Computed values

## YLuAl₂O₆ (P-3m1, #164)
PET-OMat-S+D3(BJ) (machine-learned potential) results
average volume per atom: 11.5 A^3/atom

## La2TiMnS6 (Fm-3m)
PBEsol results
net spin moment: 0.29 μB/atom

## InGa₄AlAs₆ (Cm, #8)
PET-OMat-S (machine-learned potential) results
formation enthalpy: -0.32 eV/atom

## In₂GaAsSb₂ (Imm2, #44), +2.25% strain along [010], no Poisson relaxation
PBE results
mean nearest-neighbour (NN) spacing: 2.680 Å
minimum first-shell distance around Sb: 2.717 Å
longest Sb bond length in the first coordination shell: 2.904 Å

## LuGaAl₂O₆ (R3, #146)
PBEsol results
remark: doubtful: it includes the strain energy of another functional's geometry
formation enthalpy: -2.86 eV/atom

## TlSbTi₂O₆ (Amm2, #38)
mBJ results
remark: doubtful
directionally averaged hole effective mass (harmonic mean): 0.759 m_0

## Na₂Li₃F₅ (I4/mmm, #139)
HSE06 results
theoretical band-gap energy: 9.22 eV

## alpha-Ti (P6₃/mmc, #194)
PET-OMat-S (machine-learned potential) results
E − E_bcc: -101.4 meV/atom

## zinc-blende ZnTe, +1.5% (001) biaxial strain
PBEsol results
remark: doubtful
ε∞ (isotropic average): 9.139
isotropically averaged refractive index n(λ → ∞): 3.023
experiment: unstrained ZnTe (F-43m): electronic permittivity = 7.28; unstrained ZnTe (cubic, point group -43m, F-43m): refractive index = 3.01 (single crystal, at 616 nm)

## Nb₂WCrN₄ (Amm2, #38), -2% (001) biaxial strain
PBEsol results
net spin moment: 0.15 μB/atom

## HfTlAlAs₂ (P-4m2, #115)
PBEsol results
average DOS within approximately ±0.2 eV of the Fermi level: 0.681 states/eV per atom

## AgAl₃ (Cmmm, #65)
PBEsol results
average volume per atom: 16.3 A^3/atom

## LiOH (R3m, #160), uniaxial strain ε = -4.5% along [0001]
r2SCAN results
theoretical band-gap energy: 5.66 eV

## ScTaV₂Re₂ (Imm2, #44), under 8 GPa
WC results
average DOS within approximately ±0.2 eV of the Fermi level: 0.457 states/eV per atom

## InGaN₂ (P3m1, #156), +1% strain along [0001], no Poisson relaxation
PBEsol results
mean nearest-neighbour (NN) spacing: 2.017 Å
minimum first-shell distance around N: 1.936 Å
longest N bond length in the first coordination shell: 2.181 Å

## 4H-SiC, P63mc before relaxation
vdW-DF-C09 results
ΔE (vs. R3m phase): 0.57 meV/atom